Calculated properties

SevenNet-0 (machine-learned potential) gives cubic Li3Sb (+1.2% [110]/[001] shear strain) (remark: without LO-TO splitting) a highest Γ-point phonon frequency of 298 cm^-1. PBEsol predicts that Nb4Rh4SbP3 (No. 215) has a Voigt–Reuss–Hill shear modulus of 19.78 GPa, a Hill-averaged Young's modulus of 57.36 GPa, an elastic stiffness coefficient c11 of 204.1 GPa, an elastic stiffness coefficient c12 of 183.4 GPa, an elastic stiffness coefficient c44 of 30.46 GPa and a Hill-averaged Poisson ratio of 0.450. PET-OMat-S (machine-learned potential) gives Nb3V2Cr (Cmmm) an atomic volume of 15.6 Å^3/atom. r2SCAN+SOC gives Sc4HfTiIr6 (C2/m) an average DOS within approximately ±0.4 eV of the Fermi level of 0.446 states/eV per atom. r2SCAN+D3(BJ) gives MgS (No. 136) (pressurized to 4 GPa) a calculated Eg of 4.33 eV. MACE-MPA-0 (machine-learned potential) predicts that LaNi3Cu2 (No. 65) (remark: without LO-TO splitting) has a highest Γ-point phonon frequency of 259 cm^-1. PBEsol gives pyrochlore Cd2Sb2O7 an atomic volume of 12.5 Å^3/atom. r2SCAN predicts that Ba3As2Bi (No. 189) has an atomic volume of 39.7 Å^3/atom. rSCAN predicts that Mg3Au4Zn (No. 123) has an average DOS within approximately ±0.2 eV of the Fermi level of 0.264 states/eV per atom. PBEsol predicts that Ti6Al3C2N (Cm) has an incompressibility of 149 GPa. PBEsol predicts that Sr4OSe3 (No. 166) has an E_f of -2.15 eV per atom. MACE-MPA-0 (machine-learned potential) predicts that Ga5AlP4Sb2 (No. 25) (-0.75% (001) biaxial strain) (remark: without LO-TO splitting) has a highest Γ-point phonon frequency of 398 cm^-1. PBEsol predicts that MgHgO2 (Pmmn) has an atomic volume of 12.2 Å^3/atom. r2SCAN gives TiNbSiC (No. 164) a phonon resistivity ρph perpendicular to c at T = 300 K of 18.03 uOhm cm, a 300 K lattice-scattering resistivity along c of 42.66 uOhm cm, a total EPC strength λ of 0.433 and an electronic mean free path at T = 300 K of 6.371 nm. SevenNet-l3i5 (machine-learned potential) gives ZrIrLiAl (No. 216) (remark: without LO-TO splitting) a highest Γ-point phonon frequency of 312 cm^-1. PBEsol predicts that Mg2AlGa3O8 (No. 166) has an elastic stiffness coefficient c13 of 98.10 GPa, an elastic stiffness coefficient c33 of 331.9 GPa, an elastic stiffness coefficient c44 of 72.27 GPa, a Hill-averaged Poisson ratio of 0.300, a polycrystalline longitudinal sound velocity of 7.755 km/s and a S-wave velocity of the polycrystalline material of 4.142 km/s. PBEsol gives CsGaTe2 (No. 15) a low-frequency dielectric constant of 10.7. r2SCAN predicts that Ga2Si2S3O3 (P1) has a low-frequency dielectric constant of 10.6. LDA gives BaMg2Au2 (No. 139) (remark: doubtful: it includes the strain energy of another functional's geometry) an E_f of -0.60 eV per atom. optB88-vdW predicts that La2Y2PSbBi2 (No. 10) (+2.4% (100) biaxial strain, out-of-plane dimension fixed) has an average DOS within approximately ±0.2 eV of the Fermi level of 0.146 states/eV per atom. RPA@r2SCAN predicts that Hf3TiCN3 (No. 221) has an E_f of -1.60 eV per atom. PBEsol gives MgIn2S4 (No. 111) a low-frequency dielectric constant of 9.0. LDA predicts that chalcopyrite-type CuPN2 (-2.4% (110) biaxial strain) has a calculated Eg of 1.76 eV. PET-OMAD-S (machine-learned potential) gives Ta3AlC2 MAX phase (uniaxially strained by +0.5% along [1-100]) an atomic volume of 13.1 Å^3/atom. In experiments on unstrained Ta3AlC2 (P63/mmc), the volume is 13.18 Å³/atom (293 K, diffraction).